{"formula": "Mo", "sg": "Im-3m", "case": "+2.25% shear strain between [110] and [001]", "xc": "r2SCAN", "EPC constant λ": 0.421, "electron mean free path λ (300 K) [nm]": 13.20, "lab value": "unstrained Mo (bcc, Im-3m): electron–phonon coupling constant 0.41 (by McMillan's formula, from McMillan equation with mu* = 0.13)"}
{"formula": "C15 Laves phase TaV₂", "case": "under 2 GPa", "xc": "r2SCAN", "remark": "doubtful", "EPC constant λ": 1.142, "electron mean free path λ (300 K) [nm]": 1.443}
{"formula": "CsCl-type RuZr", "xc": "r2SCAN", "EPC constant λ": 0.160, "electron mean free path λ (300 K) [nm]": 35.20}
{"formula": "Ba-I", "case": "under 1.5 GPa", "xc": "PBEsol", "EPC constant λ": 0.368, "electron mean free path λ (300 K) [nm]": 6.928}
{"formula": "D022 NbPd₃", "case": "strained +2.4% in shear between [001] and [110]", "xc": "PBEsol", "EPC constant λ": 0.234, "electron mean free path λ (300 K) [nm]": 12.04}
{"formula": "AlCNb₂ MAX phase", "sg": "No. 194", "case": "-4.5% (101̄0) biaxial strain", "xc": "PBEsol", "EPC constant λ": 0.322, "electron mean free path λ (300 K) [nm]": 10.44}
{"formula": "fcc Li", "case": "+1.2% (110) biaxial strain", "xc": "PBEsol", "EPC constant λ": 0.362, "electron mean free path λ (300 K) [nm]": 10.90, "lab value": "unstrained Li (phase not stated): electron–phonon coupling constant 0.4 (recommended thermodynamic lambda)"}
{"formula": "FeB-type BTi", "xc": "PBEsol", "EPC constant λ": 0.271, "electron mean free path λ (300 K) [nm]": 7.331}
{"formula": "B2 MgAg", "sg": "Pm-3m", "xc": "r2SCAN", "EPC constant λ": 0.233, "electron mean free path λ (300 K) [nm]": 26.03}
{"formula": "Pt", "sg": "Fm-3m", "case": "+2.4% shear strain between [110] and [001]", "xc": "PBEsol", "EPC constant λ": 0.548, "electron mean free path λ (300 K) [nm]": 5.931, "lab value": "unstrained Pt (Fm-3m): electron–phonon coupling constant 0.6 (empirical, from tunnelling, Tc and specific heat)"}
{"formula": "B2 RhY", "sg": "No. 221", "xc": "r2SCAN", "EPC constant λ": 0.104, "electron mean free path λ (300 K) [nm]": 25.67}
{"formula": "rock-salt NZr", "xc": "PBEsol", "EPC constant λ": 0.691, "electron mean free path λ (300 K) [nm]": 6.094, "lab value": "electron–phonon coupling constant 0.6266 (by McMillan's formula)"}
{"formula": "face-centered cubic Ag", "case": "under 15 GPa", "xc": "r2SCAN", "EPC constant λ": 0.097, "electron mean free path λ (300 K) [nm]": 69.45, "lab value": "Ag (Fm-3m) at ambient pressure: electron–phonon coupling constant 0.1 (point-contact (transport-like) lambda, free-electron model, point-contact spectroscopy)"}
{"formula": "AuCu3-type LaPd₃", "xc": "PBEsol", "EPC constant λ": 0.119, "electron mean free path λ (300 K) [nm]": 26.66}
{"formula": "orthorhombic Al₃Ti", "sg": "No. 65", "xc": "PBEsol", "EPC constant λ": 0.310, "electron mean free path λ (300 K) [nm]": 10.19}
{"formula": "B2 OsTi", "sg": "No. 221", "xc": "PBEsol", "EPC constant λ": 0.096, "electron mean free path λ (300 K) [nm]": 54.91}
{"formula": "B2 RuSc", "xc": "PBEsol", "EPC constant λ": 0.424, "electron mean free path λ (300 K) [nm]": 9.399}